When Se at the S position (site 2 of 3) in ordered PbS0.5Te0.5 (P1) (1 out of 6) is calculated with AM05, the calculated maximum bandgap in the neighbourhood of the Fermi energy is 0.508 eV and the calculated energy separation between the highest filled and lowest empty states is 0.508 eV.
We ran r²SCAN on hexagonal close-packed Ru(10-11) (4.1 Å thick layer) and found that its specific surface energy is 2.96 J m-2.
When S substituting for O (site 1 of 9) in breyite (CaSiO3) (P-1) (1 in 36) is calculated with r²SCAN (remark: doubtful: it includes the strain energy of another functional's geometry), the ΔE_sub is 4.09 eV.
We ran HSE06 on a neutral Pd vacancy defect in Zr-Pd-Zn compound Zr3PdZn2 (P4/mmm) (24-atom supercell) and found that its mean density of states in a window of roughly ±0.4 eV centred on E_F is 0.635 states/eV per atom.
We ran vdW-DF on a (101) slab of Y-Sc compound Y4Sc3 (I4/mmm) (6.8 Å thick layer) (remark: doubtful: it includes the strain energy of another functional's geometry) and found that its specific surface energy is 1.18 J m-2.
We ran r²SCAN on Gd2B3C2(010) (Cmmm) (13.6 Å thick layer) and found that its specific surface energy is 2.99 J m-2.
We ran SevenNet-0 (machine-learned potential) on Y4Ru6SiGe9 (P-1) (close pair) and found that its defect–defect interaction energy (negative if attractive) is 0.054 eV.
When a 2D sheet of zirconium titanium tin selenide (ZrTi2SnSe8) (C2/m) (2-layer stack) is calculated with r²SCAN+D3(BJ), the calculated VBM–CBM gap is 0.00 eV.
When Mn at the Co position (next to 2 Co, 4 Cr and 6 Hf) in Hf-Cr-Co compound HfCrCo (Amm2) (1 out of 12) is calculated with vdW-DF-C09 (remark: doubtful: it includes the strain energy of another functional's geometry), the ΔE_sub is 0.19 eV.
We ran HSE06 on Ti at the Mg position in NiAs-type MgTe (1 out of 36) (remark: doubtful) and found that its calculated maximum bandgap in the neighbourhood of the Fermi energy is 1.117 eV and its calculated energy separation between the highest filled and lowest empty states is 1.117 eV. In experiments on undoped MgTe (phase not stated), the band gap is 3.5 eV (approximate).
When Ir at the vanadium position in zircon-type LuVO4 (1 out of 6) is calculated with HSE06 (remark: doubtful), the calculated maximum bandgap in the neighbourhood of the Fermi energy is 2.045 eV. In the lab, undoped LuVO4 (I41/amd) shows a band gap of 3.87 eV (luminescence excitation spectra).
We ran r²SCAN on Cu substituting for Co in TiIrCo4 (F-43m) (1 in 16) (remark: doubtful) and found that its length of lattice vector a is 6.630 Å, its mean distance between the dopant and its 6 nearest neighbours is 2.371 Å and its relative change in volume per atom is 0.251 %.
When cesium thorium iodide (Cs2ThI6) (P-3m1) is calculated with HSE06, the formation energy from the elements is -1.68 eV/atom.
When a neutral S vacancy in CdHg2S2Se (C2) (24-atom cell, from the pure elements) is calculated with mBEEF (remark: doubtful: it includes the strain energy of another functional's geometry), the E_f is 1.01 eV.
We ran PBEsol on the (001) surface of Ti2Sn (Cmcm) (6.6 Å film) and found that its mean density of states in a window of roughly ±0.2 eV centred on E_F is 1.784 states/eV per atom.
We ran r²SCAN on Te substituting for S (site 1 of 6) in NaNbS6 (Cc) (1 in 24) and found that its calculated maximum bandgap in the neighbourhood of the Fermi energy is 1.783 eV and its calculated energy separation between the highest filled and lowest empty states is 1.783 eV.
When Bi at the Mg position in magnesium yttrium telluride (MgY2Te4) (I4_1/amd) (1 out of 4) is calculated with PBEsol, the ΔE_sub is 2.42 eV.
When S at the O position in cesium ruthenium oxide (Cs4RuO4) (I4/m) (1 out of 16) is calculated with r²SCAN (remark: not the ground state), the c-axis length is 5.954 Å, the mean dopant–nearest-neighbour distance is 2.501 Å and the relative change in volume per atom is 4.182 %.
We ran SCAN+rVV10 on a neutral Al vacancy defect in Ti-Pt-Al compound TiPt2Al (P4/mmm) (pure-element reservoirs, 32-atom supercell) (remark: doubtful: it includes the strain energy of another functional's geometry) and found that its E_f is 1.74 eV.
When a neutral Be self-interstitial in beryllium copper iodide (BeCu2I4) (I-42m) (35-atom supercell) is calculated with B3LYP, the calculated maximum bandgap in the neighbourhood of the Fermi energy is 3.606 eV and the calculated energy separation between the highest filled and lowest empty states is 3.606 eV.
When a neutral Ta vacancy (site 2 of 3) in Ta3Nb3W2C4 (P3m1) (48-atom cell) is calculated with r²SCAN+SOC, the mean density of states in a window of roughly ±0.4 eV centred on E_F is 0.401 states/eV per atom.
We ran HSE06 on the (010) surface of Rh2AgZn3 (Cmmm) (6.3 Å film) and found that its electron work function is 4.65 eV.
When a (001) slab of yttrium hafnium antimonide (YHfSb) (P4/nmm) (8.1 Å thick layer) is calculated with LDA (remark: doubtful), the mean density of states in a window of roughly ±0.2 eV centred on E_F is 0.879 states/eV per atom.
When Zn at the Pt position in Nb-Mo-Pt compound NbMo5Pt2 (P-4m2) (1 out of 8) is calculated with HSE06, the mean density of states in a window of roughly ±0.4 eV centred on E_F is 0.705 states/eV per atom.